Calculated properties

In the lab, WSSe (R3m) shows an optical gap of 1.77 eV (film, 1 layer, 295 K, micro-photoluminescence peak).
Task: estimate the GFN1-xTB (tight binding) result for WSSe (R3m, rhombohedral).
Answer: computed energy band gap 1.52 eV

Q: What does DFT-r2SCAN give for a sheet of ZrSnTe4 (+2.4% uniaxial strain along a shortest lattice vector)?
A: The computed energy band gap is 0.00 eV.